Sr$_{6}$Mg$_{3}$ZnCu$_{2}$ (space group Cmmm, #65) | PET-MAD-S 1.6 (machine-learned potential) | G$_{VRH}$: 13.30 GPa | aggregate Young's modulus Y (VRH): 33.99 GPa | highest zone-center phonon frequency of the computed cell: 168.0 cm^-1 | energy of mixing ΔE$_{mix}$ (reference states: Sr$_{2}$MgZn and Sr$_{2}$MgCu, both in space group P4/mmm): 1.620 meV atom⁻¹ | isotropic Poisson ratio (VRH): 0.278 | polycrystalline longitudinal sound velocity: 3.554 km/s
YCu$_{4}$Al (space group F$\bar{4}$3m, #216) | DFT-PBEsol | bulk modulus B: 124 GPa
fcc palladium | mBEEF | density of states within about 0.2 eV of the Fermi energy: 2.051 states/eV per atom | ⟨v$_{F}$⟩: 3.023 10⁵ m/s | direction-averaged ω$_{p}$: 7.404 eV | orientation-averaged ρλ product: 4.575 10⁻¹⁶ Ω m² [measured: plasma energy = 5.46 eV (Drude fit by eye to infrared optical constants)]
Mg$_{2}$HgZnSe$_{4}$ (space group P$\bar{4}$m2, #115) | DD-RSH-CAM | calculated E$_{gap}$: 2.54 eV
InGaPSb (space group Pm, #6) | PBEsol0+SOC | average volume per atom: 26.3 A^3/atom
YMoN$_{3}$ (space group Ama2, #40), -0.75% biaxial strain in the (010) plane | DFT-r2SCAN | lowest q = 0 optical phonon frequency ν$_{opt}$ (minus sign if imaginary): 84.62 cm^-1 | mean electronic dielectric constant ε$_{∞}$: 7.598 | directionally averaged long-wavelength refractive index: 2.756
Lu$_{2}$TeS (space group R3m, #160) | TM | calculated E$_{gap}$: 0.00 eV
InGa5Al2P8 (space group R3m) | DFT-PBEsol | lowest q = 0 optical phonon frequency ν$_{opt}$ (minus sign if imaginary): 36.04 cm^-1
B$_{4}$N$_{2}$AsP (space group Pm, #6), at 3 GPa | GFN1-xTB (tight binding) | calculated min. direct gap: 1.675 eV
BaCaMg4Sb2Bi2 (space group Cm) | PET-OMAD-S (machine-learned potential) | ΔE$_{f}$: -0.67 eV atom⁻¹
Ru$_{4}$CoAl$_{5}$ (space group P4/mmm, #123) | r2SCAN+rVV10 | ΔE$_{f}$: -0.66 eV atom⁻¹
SrAg2GaGe (space group I4mm) | r2SCAN+SOC | density of states within about 0.2 eV of the Fermi energy: 0.369 states/eV per atom